rhombohedral TiAs2S6 [R3, No. 146], (0001) biaxial strain, ε∥ = +1.5%, ε⊥ = 0 by r2SCAN+D3(BJ) (remark: without LO-TO splitting) -> top optical phonon 403 cm-1
cubic AlCu2V [Fm-3m, No. 225] by DFT (LDA) -> density of states within about 0.2 eV of the Fermi level 0.987 states/eV per atom, mean Fermi velocity 2.075 10⁵ m/s, spin polarisation near the Fermi level 65.28 %, largest spin moment on one atom 1.070 μB
tetragonal AlIn2ScN4 [I-4, No. 82] by DFT-r2SCAN -> mean electron mass 0.32 m_e
W3MoRu2 [Cmmm] by DFT-r2SCAN -> energy of formation 0.2 eV/atom
rhombohedral SmKSe2 [R-3m, No. 166] by HISS -> density of states within about 0.2 eV of the Fermi level 0.607 states/eV per atom, spin polarisation near the Fermi level 99.87 %, largest spin moment on one atom 5.428 μB
tetragonal AlMgBa [I4/mmm, No. 139], ε_[110] = +1%, uniaxial by DFT-r2SCAN -> density of states within about 0.2 eV of the Fermi level 0.643 states/eV per atom, energy relative to the unstrained cell 0.533 meV/atom, uniaxial stress, positive in tension 0.473 GPa
rhombohedral TeS2 [R-3m, No. 166], ε_[11-20] = +2.4%, uniaxial by rev-vdW-DF2 -> lowest optical phonon at the zone centre (negative if imaginary) 76.23 cm⁻¹
monoclinic InKCs2Br4 [P2/m, No. 10] by DFT-PBEsol -> volume 40 Å³/atom
tetragonal Pt2Si by DFT-PBEsol -> volume 15 Å³/atom; vs expt.: volume = 15.49 Å³/atom (diffraction)
MgCN2 [P63/mmc], +0.75% shear strain between [1-100] and [11-20] by DFT-r2SCAN -> energy relative to the unstrained cell 0.104 meV/atom, shear stress 0.416 GPa
cubic LiNaSe [F-43m, No. 216] by DFT-PBEsol -> mean electron mass 0.25 m_e
hexagonal AgYAs [P6_3/mmc, No. 194], lattice fixed to that of YPdAs by DFT-r2SCAN -> phonon-limited resistivity at 300 K 64 μΩ cm
CdZn3O4 [R3m] by r2SCAN+D3(BJ)-ATM -> computed band gap 0.5 eV; vs expt.: CdZn3O4 (alloy, P63mc): band gap = 2.46 eV (film, near-band-edge luminescence)
cubic PtRhNb6 [Pm-3, No. 200] by DFT-r2SCAN -> density of states within about 0.4 eV of the Fermi level 0.955 states/eV per atom, shear modulus (Hill average) 91.16 GPa, Young's modulus (Hill average) 239.7 GPa, highest zone-centre vibration of the computed cell 271.5 cm⁻¹, energy of mixing from Nb3Pt and Nb3Rh in the Pm-3n structure -3.809 meV/atom, Poisson's ratio (Hill average) 0.315
Cu2STe [P-4m2] by DFT (LDA) -> lowest optical phonon at the zone centre (negative if imaginary) 53.07 cm⁻¹
tetragonal ZnRh2Ta [I4/mmm, No. 139] by PET-OMat-S (machine-learned potential) -> energy of formation -0.6 eV/atom
monoclinic MnBaSO [P2_1/m, No. 11], -1% isotropic strain within the (010) plane by PBEsol+DMFT -> largest lasting moment of a d shell in the paramagnet 4.733 μB, largest instantaneous moment of a d shell 4.761 μB
trigonal Ga2Ni3Mn [P-3m1, No. 164], (0001) biaxial strain, ε∥ = +1.5%, ε⊥ = 0 by MS-PBEl -> density of states within about 0.2 eV of the Fermi level 0.602 states/eV per atom, spin polarisation near the Fermi level -25.65 %, largest spin moment on one atom 3.771 μB
Ba2LuAsO6 [Fm-3m] by DFT-PBEsol -> volume 13 Å³/atom
orthorhombic ZnLi2 [Cmcm, No. 63] by DFT-HSE06 -> volume 16 Å³/atom
tetragonal ZrYC2 [P4/mmm, No. 123], lattice fixed to that of YZrN2 by vdW-DF-cx -> density of states within about 0.2 eV of the Fermi level 0.381 states/eV per atom, mean Fermi velocity 6.763 10⁵ m/s
rhombohedral Y2TeSe [R3m, No. 160], +1.5% axial strain along [11-20] at fixed cross-section by DFT-PBEsol -> density of states within about 0.2 eV of the Fermi level 0.198 states/eV per atom, energy relative to the unstrained cell 2.053 meV/atom, uniaxial stress, positive in tension 1.709 GPa
rhombohedral ZnCdSeTe [R3m, No. 160] by DFT-PBEsol -> volume 28 Å³/atom
tetragonal CuPtPd2 [P4/mmm, No. 123] by RPA@r2SCAN -> energy of formation -0.1 eV/atom